formula, space group, method, result, experimental value
bixbyite indium oxide, -, HSE, calculated minimum vertical gap between the valence and conduction bands 2.63 eV; calculated E_g^SOC 2.62 eV; ρ_calc 7.07 g/cc; decomposition energy ΔE_d (compound minus competing phases) -533 meV/atom, "optical gap 3.7 eV, band gap 2.8 eV (indirect), density 7.18 g/cm³ (cubic, 298 K)"
BaSn(AsO4)2, No. 12, HSE, calculated minimum vertical gap between the valence and conduction bands 4.94 eV, -
Ca2Ge7O16, P-4b2, PBE0, calculated minimum vertical gap between the valence and conduction bands 5.85 eV; ρ_calc 4.65 g/cc; decomposition energy ΔE_d (compound minus competing phases) -15 meV/atom, "optical gap 5.5 eV (powder, diffuse reflectance)"
Cd3BeS4, No. 121, HSE, calculated minimum vertical gap between the valence and conduction bands 2.70 eV; calculated E_g^SOC 2.67 eV; ρ_calc 4.46 g/cc; decomposition energy ΔE_d (compound minus competing phases) 38 meV/atom, -
N-melilite (Y2Si3O3N4), -, HSE, calculated minimum vertical gap between the valence and conduction bands 4.81 eV; calculated E_g^SOC 4.11 eV; ρ_calc 4.32 g/cc; decomposition energy ΔE_d (compound minus competing phases) 35 meV/atom, -
chalcopyrite MgSnAs2, I-42d, HSE, calculated minimum vertical gap between the valence and conduction bands 1.30 eV; calculated E_g^SOC 1.22 eV, -
Cd3BeTe4, P-43m, HSE, calculated minimum vertical gap between the valence and conduction bands 2.09 eV; calculated E_g^SOC 1.79 eV, -
CBTS, No. 152, r²SCANh, calculated minimum vertical gap between the valence and conduction bands 1.55 eV; calculated E_g^SOC 1.52 eV; ρ_calc 4.58 g/cc; decomposition energy ΔE_d (compound minus competing phases) -36 meV/atom, "band gap 1.96 eV (powder, 295 K, diffuse reflectance), band gap 1.88 eV (UV-vis diffuse reflectance); BaCu2SnS4 (trigonal, P31): density 4.616 g/cm³ (single crystal, calculated from X-ray cell)"
silver dicyanamide, No. 152, r²SCAN+rVV10, calculated minimum vertical gap between the valence and conduction bands 3.48 eV, -
Ag2MgSiTe4, No. 121, HSE, calculated minimum vertical gap between the valence and conduction bands 1.43 eV; calculated E_g^SOC 1.21 eV; ρ_calc 5.15 g/cc; decomposition energy ΔE_d (compound minus competing phases) 7 meV/atom, -
BaGaF5, P212121, r²SCAN, calculated minimum vertical gap between the valence and conduction bands 7.11 eV, -
Ra3Zr2O7, No. 139, HSE, calculated minimum vertical gap between the valence and conduction bands 4.81 eV; calculated E_g^SOC 4.64 eV, -
SnTe3O8, No. 206, HSE, calculated minimum vertical gap between the valence and conduction bands 4.65 eV, -
Zn2Ge2AsP3, No. 5, HSE, calculated minimum vertical gap between the valence and conduction bands 1.94 eV; ρ_calc 4.44 g/cc; decomposition energy ΔE_d (compound minus competing phases) 4 meV/atom, -
iron diarsenide, No. 58, HSE, calculated minimum vertical gap between the valence and conduction bands 1.74 eV, -
Sr2OCl2, No. 72, HSE, calculated minimum vertical gap between the valence and conduction bands 5.00 eV, -
SnC6P2H18Cl4, No. 14, HSE, calculated minimum vertical gap between the valence and conduction bands 4.44 eV, -
Y5Nb2O12, C2/m, HSE, calculated minimum vertical gap between the valence and conduction bands 1.70 eV, -
HfSi2O6, C2/c, HSE, calculated minimum vertical gap between the valence and conduction bands 7.52 eV; calculated E_g^SOC 7.43 eV, -
Mg3CdS4, No. 215, HSE, calculated minimum vertical gap between the valence and conduction bands 3.81 eV, -
Mg4CdSe5, No. 160, HSE, calculated minimum vertical gap between the valence and conduction bands 2.69 eV; calculated E_g^SOC 2.56 eV, -
rock-salt lead telluride, -, HSE, calculated minimum vertical gap between the valence and conduction bands 1.16 eV, "smallest direct gap 0.32 eV (rocksalt, 300 K, direct)"
CaZn2As2, No. 164, HSE, calculated minimum vertical gap between the valence and conduction bands 1.32 eV, -
Y2Mn2O7, Fd-3m, HSE, calculated minimum vertical gap between the valence and conduction bands 2.76 eV; calculated E_g^SOC 2.76 eV, -